Simulation summary

Compound  Space group  System  Theory  Calculated energy band gap [eV]  experiment
zinc blende Si0.5Ge0.5  F-43m  +0.75% biaxial strain in the (001) plane  DFT-HSE06  1.06  Si0.5Ge0.5 (alloy, amorphous): optical gap 1.45 eV (film, hydrogenated a-Si,Ge:H, about 50 at.% Ge, glow discharge, Tauc plot)
fluorite-type lead fluoride  -  -  HSE06@PBE  5.75  band gap 5.84 eV (298 K, reflectance)